First-principles data

| compound | space group | system | method | remark | result | observed |
|---|---|---|---|---|---|---|
| HfTiInN | P-3m1 | - | r2SCAN meta-GGA | - | cell volume per atom 15.6 Å³ per atom | - |
| FeSn15Te16 | Fmm2 | - | r2SCAN+rVV10 | - | maximum atomic magnetic moment μ_max 3.42 μ_B; spontaneous magnetization 0.00 T; spin polarization ratio at the Fermi energy (absolute value) 0.00 %; energy change from FM to the most stable non-FM ordering -11 meV per magnetic atom | - |
| hexagonal TlTa₂S₄ | #187 | - | r2SCAN+rVV10 | - | formation energy -1.15 eV per atom | - |
| tetragonal HfVSi | #129 | (112) surface | r2SCAN meta-GGA | - | workfunction 3.97 eV | - |
| orthorhombic GeSe | #63 | - | the single-layer tool (HSE06, on r2SCAN+D4's structure) | - | HSE06 band gap of the free-standing monolayer 1.31 eV | - |
| trigonal In₁₅RhGe₁₆Te₄₈ | #149 | - | r2SCAN+rVV10 | - | formation energy -0.27 eV per atom | - |
| tetragonal Cu₄TiS₄ | #121 | - | r2SCAN meta-GGA | - | cell volume per atom 17.2 Å³ per atom | - |
| monoclinic Ta₄₄CrB₉₀ | #12 | - | r2SCAN meta-GGA | - | cell volume per atom 9.1 Å³ per atom | - |
| orthorhombic Ba₃ScBi₃ | #64 | Ag substituting for Sc (AgSc) | r2SCAN+rVV10, against HSE06's band edges | - | distance of the deepest charge transition level from the closer band edge 0.54 eV; defect emission peak energy 0.53 eV; classical barrier for nonradiative carrier capture 0.43 eV | - |
| AuO | C2/m | - | G0W0 with spin-orbit coupling | - | theoretical band gap 0.74 eV | - |
| orthorhombic AgAlP₂S₆ | #43 | - | r2SCAN+rVV10 | - | density 3.00 g cm⁻³; E_hull (compound itself excluded from the hull) 6 meV per atom; cohesive energy 3.76 eV per atom | - |
| rhombohedral Y₄ZnTe₃ | #166 | - | r2SCAN+rVV10 | - | net magnetization 0.00 μ_B/atom | - |
| monoclinic Cu₁₆MgHg₇Ge₈S₃₂ | #8 | - | r2SCANh | - | theoretical band gap 1.15 eV | - |
| CaY2O4 | Fd-3m | - | r2SCAN+rVV10 | - | density 4.27 g cm⁻³; E_hull (compound itself excluded from the hull) 67 meV per atom; cohesive energy 6.86 eV per atom | - |
| Pb4SnTe5 | I4/mmm | - | r2SCAN+rVV10 | - | net magnetization 0.00 μ_B/atom | - |
| NiAs-type TiSb | #194 | (112̄4) surface | DFT (PBEsol) | - | workfunction 4.10 eV | - |
| Th3Ge2 | P4/mbm | - | r2SCAN meta-GGA | - | cell volume per atom 26.6 Å³ per atom | volume 26.51 Å³/atom (diffraction) |
| tetragonal ZrMoN | #129 | - | r2SCAN meta-GGA | - | rigidity modulus 147 GPa; elastic modulus (E) 372 GPa | - |
| rhombohedral KSmTe₂ | #166 | (101̄4) surface | r2SCAN+rVV10 | 4f levels left out | semilocal electron affinity χ = E_vac − EC 3.28 eV; semilocal IP 4.78 eV | - |
| monoclinic Sm₃SbO₃ | #12 | - | r2SCAN+rVV10 | 4f moments left out | net magnetization 0.00 μ_B/atom | - |
| triclinic Na₃GeO₃(NH₂) | #2 | - | HSE06 hybrid DFT | - | theoretical Eg^dir 4.98 eV | - |
| triclinic CaGd₄O₇ | #2 | - | r2SCAN meta-GGA | - | cell volume per atom 14.9 Å³ per atom | - |
| tetragonal TbTiGe | #139 | - | r2SCAN meta-GGA | - | density 7.28 g cm⁻³; E_hull (compound itself excluded from the hull) -52 meV per atom; DOS(EF) 0.45 per eV per atom | - |
| orthorhombic AgHg₂BS₄ | #31 | - | r2SCAN+rVV10 | - | rigidity modulus 20 GPa; elastic modulus (E) 56 GPa | - |